Calculated properties

r2SCAN meta-GGA run on NaSnF3 (space group R-3) finished: calculated band gap = 3.53 eV
r2SCAN+U fit to orders, Monte Carlo run on DyMnO3 (space group Pnma) finished: Curie temperature by the fit to orders = 98 K
r2SCAN meta-GGA run on LiMgPdSn-type FeCoRuSi finished: net moment = 1.25 μB/atom; vs experimental value: saturation moment per atom 1.2 μB (5 K, isothermal magnetisation)
r2SCAN meta-GGA run on Na8Sr3MgNi4F24 (space group P1) finished: energy of formation = -3.09 eV/atom
r2SCAN meta-GGA run on La4LuS4Cl (space group I4/m) finished: net moment = 0.00 μB/atom
DD-r2SCANH with spin-orbit coupling run on PbSO4 (space group I-42m) finished: calculated band gap = 6.47 eV
r2SCAN meta-GGA run on LaPO4 (space group I4_1/a) finished: density = 5.23 g/cm³, energy above competing phases = 59 meV/atom, cohesive energy = 6.35 eV/atom; vs experimental value: LaPO4 (monazite, P21/c): density 5.08 g/cm³ (calculated from cell)
r2SCAN fit to orders run on AgCr2Se3Br (space group Ima2) finished: magnon bandwidth by the fit to orders = 107 meV, Curie-Weiss temperature by the fit to orders = 408 K, spin-wave stiffness by the fit to orders = 136 meV Å²
rev-vdW-DF2 run on Cd5Te3Se2 (space group R3m) finished: calculated band gap = 0.09 eV; vs experimental value: CdSe0.4Te0.6 (alloy): band gap 1.32 eV (minimum of gap versus composition)
r2SCAN meta-GGA run on BiMg4AlTe4 (space group R3m) finished: energy of formation = -0.83 eV/atom
rev-vdW-DF2 run on ScOF (space group Pmmn) finished: density = 3.72 g/cm³, energy above competing phases = 55 meV/atom
DFT (PBE) run on Na4MgMn3As4 (space group P-42m) finished: energy of formation = -0.43 eV/atom
DFT (PBE) run on SmRhSe (space group F-43m) finished: volume = 21.9 Å³/atom
r2SCAN+rVV10 run on Li2Pb2S3 (space group C2/c) finished: energy of formation = -0.92 eV/atom
r2SCAN meta-GGA run on NaNbSe2 (space group P-6m2) finished: energy of formation = -1.17 eV/atom
r2SCAN+rVV10 run on Na5LaSe4 (space group I222) finished: calculated band gap = 2.44 eV